crystal	symmetry	measured	method	average volume per atom [Å^3/atom]
ilmenite NiTiO$_{3}$	R-3	volume = 10.11 Å³/atom (diffraction)	rigid-ion Morse (force field)	10.4
ZrSnGeSi$_{3}$N$_{8}$	R3m	-	PET-MAD-S 1.6 (machine-learned potential)	10.2
WMoGeSi3	Amm2	-	PET-OMAD-S (machine-learned potential)	13.7
Sc2AlN3	I4/mmm	-	PBE+rVV10L	10.6
GeSc$_{2}$Te$_{4}$	I-4m2	-	PBEsol	27.9
antifluorite K$_{2}$S	-	volume = 33.65 Å³/atom (diffraction)	MACE-MPA-0 (machine-learned potential)	34.9
In$_{3}$As$_{2}$Sb	Cm	-	PET-OMat-S (machine-learned potential)	31.8
SnPb$_{3}$Ge$_{4}$Si$_{4}$	P1	-	PET-MAD-S 1.6 (machine-learned potential)	26.6
CoCu$_{3}$	Pmmm	-	EAM (force field)	11.7
WTe$_{2}$MoO$_{12}$	P4/mmm	-	PBEsol	13.6
BiSb3Se2Te4	Cm	-	MACE-MPA-0+D3(BJ) (machine-learned potential)	30.5
Ta$_{2}$PdSe$_{6}$	C2/m	-	PBE+D3(BJ)	21.4
wurtzite AlSb	-	AlSb (F-43m): volume = 28.86 Å³/atom (diffraction)	PBE	30.1
V	Im-3m	volume = 13.88 Å³/atom (diffraction)	PBEsol	13.0
Co$_{2}$GeSi	P2$_{1}$	-	SevenNet-l3i5 (machine-learned potential)	11.7
LaYNb$_{2}$O$_{8}$	P2	-	PBE	13.2